Heusler Co2TiSi; RPBE; Co spin moment 1.05 μ_B; Ti spin moment 0.03 μ_B
cubic Hf3N4; r2SCANh; theoretical band gap Eg 1.96 eV [measured: band gap 1.8 eV (cubic (c-Hf3N4))]
orthorhombic Cs2SO4; BLYP; unit cell dimension a 8.592 Å; b 6.456 Å; c 11.435 Å [measured: a = 8.218, b = 6.244, c = 10.916 Å (diffraction, on the paper's own axes)]
GdAgGe (space group P-62m); vdW-DF3-opt2; Gd spin moment 6.95 μ_B
zinc-blende ZnS; PBE0; νTO(Γ) 272 cm^-1 [measured: zone-centre TO phonon 274 cm⁻¹ (zincblende, 298 K, Raman scattering)]
titanite-type CaSi2O5 (space group C2/c); LDA; volume per atom 9.8 A^3/atom [measured: volume 10.00 Å³/atom (diffraction)]
LiCaAlF6 (space group P-31c); r2SCAN+D3; bulk modulus B0 77 GPa
monoclinic NaNiO2; r2SCAN+rVV10; unit cell dimension a 5.309 Å; b 2.817 Å; c 5.523 Å; unit cell parameter beta 110.76 ° [measured: a = 5.321, b = 2.844, c = 5.582 Å (powder diffraction, on the paper's own axes)]